DFT results

## ZrWO<sub>4</sub> (space group F222)
DFT-PBEsol results
density of states within about 0.4 eV of the Fermi energy: 0.410 states/eV per atom

## Sn<sub>3</sub>SSe<sub>5</sub> (space group R3)
PET-OMat-S+D3(BJ) (machine-learned potential) results
C<sub>44</sub>: 9.37 GPa
Hill-averaged Poisson ratio: 0.286

## anti-rutile dititanium nitride, (001) face, film thickness 4.6 Å
RPBE results
surface energy σ: 2.51 J/m²

## PbSn3O4 (space group Amm2)
PBE+D3(BJ) results
volume: 18.1 Å^3/atom

## LiP5 (space group Pna21), (100) surface, 10.5 Å film
DFT (LDA) results
computed E<sub>g</sub>: 0.60 eV

## ordered GaTa<sub>0.25</sub>Nb<sub>0.75</sub>O<sub>4</sub> (space group I-42m)
DFT-PBE results
remark: doubtful: it includes the strain energy of another functional's geometry
energy relative to the composition-weighted average of GaNbO<sub>4</sub> and GaTaO<sub>4</sub> in their I-4m2 forms: 0.242 meV atom⁻¹

## Ti2VCN2 (space group P3m1), neutral N vacancy (next to 3 Ti and 3 V), 24-atom cell
DFT-PBEsol results
average outward movement of the atoms coordinating the defect site: 0.059 Å
displacement d<sub>max</sub> of the most displaced host atom: 0.084 Å

## TaNb<sub>2</sub>VO<sub>8</sub> (space group P-1)
DFT-PBE results
computed E<sub>g</sub>: 0.00 eV

## ordered GaTe<sub>0.5</sub>S<sub>0.5</sub>, 2D form
DFT-r2SCAN results
electron affinity: 3.92 eV

## MgSn<sub>2</sub>O<sub>5</sub> (space group Cmcm), (001) face, film thickness 15.3 Å
HSE06@PBE results
computed E<sub>g</sub>: 2.66 eV

## zirconium nitride (space group P6<sub>3</sub>/mmc), point defect Ti<sub>Zr</sub>, substituted fraction x = 1/18
DFT-r2SCAN results
density of states within about 0.4 eV of the Fermi energy: 0.271 states/eV per atom

## Ru<sub>3</sub>Co<sub>2</sub>NiAl<sub>6</sub> (space group P-3m1), (10-10) face, film thickness 10.7 Å
DFT-PBEsol results
⟨d<sub>NN</sub>⟩: 2.467 Å
distance between the top and bottom atomic planes of the slab: 9.511 Å
shortest interatomic distance d<sub>min</sub>: 2.362 Å

## Pb<sub>2</sub>SnTiO<sub>6</sub> (space group I4/m), (100) face, film thickness 11.4 Å
DFT-PBE results
electron affinity: 3.88 eV

## ordered CaGeSe<sub>1.5</sub>Te<sub>1.5</sub> (space group Cm)
PET-OMAD-S (machine-learned potential) results
formation energy: -0.67 eV atom⁻¹

## LaAg<sub>2</sub> (space group Imma)
DFT-PBEsol results
density of states within about 0.4 eV of the Fermi energy: 0.783 states/eV per atom

## indium (space group R-3m), (0001) face, film thickness 22.7 Å
DFT-PBE results
⟨d<sub>NN</sub>⟩: 3.353 Å
distance between the top and bottom atomic planes of the slab: 19.77 Å
shortest interatomic distance d<sub>min</sub>: 3.353 Å

## molybdenum ditelluride, point defect As<sub>Te</sub> in a sheet, doped with 7.14% arsenic
DFT-r2SCAN results
geometric thickness (center to center of the outermost atoms): 3.709 Å
mean dopant-site bond length (CN = 3): 2.550 Å
per-atom area change ΔA/A<sub>0</sub>: -1.279 %

## cupric oxide (space group P4<sub>2</sub>/mmc), (101) face, film thickness 7.6 Å
DFT-PBE results
work function φ: 5.57 eV
experiment: CuO (tenorite, C2/c): work function 5.3 eV

## ZrPtSi (space group F-43m)
DFT-PBEsol results
formation energy: -1.07 eV atom⁻¹

## ordered Hf<sub>0.25</sub>Zr<sub>0.25</sub>Ti<sub>0.5</sub>Si<sub>2</sub> (space group Cm), point defect W<sub>Ti</sub>, substituted fraction x = 1/4
DFT (LDA) results
remark: doubtful: it includes the strain energy of another functional's geometry
substitutional energy: 2.11 eV

## CuZr<sub>2</sub> (space group C2/m), (110) face, film thickness 9.0 Å
DFT-PBEsol results
density of states within about 0.2 eV of the Fermi energy: 1.164 states/eV per atom

## FeCoNi (space group P2/m), (001) surface, 6.1 Å film
MACE-MPA-0 (machine-learned potential) results
surface energy σ: 2.17 J/m²

## NbW<sub>3</sub>Se<sub>8</sub> (space group Pmm2)
GFN1-xTB (tight binding) results
density of states within about 0.4 eV of the Fermi energy: 0.302 states/eV per atom

## rosiaite-type lead metaantimonate
DFT-PBEsol results
shear modulus (VRH average): 43.72 GPa
VRH Young's modulus: 115.1 GPa
C<sub>11</sub>: 222.3 GPa
C<sub>12</sub>: 118.0 GPa
C<sub>13</sub>: 64.37 GPa
C<sub>33</sub>: 103.4 GPa

## ordered Mo<sub>0.5</sub>W<sub>0.5</sub>Co<sub>2</sub> (space group F-43m), point defect Mn<sub>Co</sub>, doped with 6.25% manganese
DFT-PBEsol results
density of states within about 0.4 eV of the Fermi energy: 1.521 states/eV per atom
spin polarization P close to the Fermi level: -9.67 %
max. atomic spin moment m<sub>s</sub>: 1.299 μ_B

## ordered Mg<sub>0.75</sub>Zn<sub>0.25</sub>O (space group P3m1)
DFT-PBE results
volume: 12.2 Å^3/atom

## germanium (space group P6<sub>3</sub>/mmc), (0001) face, film thickness 12.0 Å
vdW-DF2 results
work function φ: 4.07 eV
experiment: Ge (diamond, Fd-3m): work function 5 eV

## barium tellurite (space group P2<sub>1</sub>/m), (001) face, film thickness 20.3 Å
SCAN results
electron affinity: 2.27 eV

## ordered Ga<sub>0.4</sub>Al<sub>0.6</sub>Sb<sub>0.8</sub>As<sub>0.2</sub> (space group R3m)
PET-MAD-S 1.6 (machine-learned potential) results
formation energy: -0.30 eV atom⁻¹

## ordered Hf<sub>0.5</sub>Zr<sub>0.5</sub>S<sub>2</sub> (space group P2<sub>1</sub>/m), (010) face, film thickness 3.8 Å
DFT-PBE results
IP: 6.40 eV

## Ca2CuO2Br2, neutral Ca vacancy in a sheet, 28-atom cell, from the pure elements
DFT-PBEsol results
formation energy E<sub>f</sub>: 6.26 eV

## clinopyroxene magnesium metagermanate (space group C2/c), (001) face, film thickness 10.2 Å
DFT-HSE06 results
computed E<sub>g</sub>: 4.18 eV
experiment: bulk MgGeO3 (Pbca): optical gap 5.68 eV (polycrystal, 295 K, diffuse reflectance)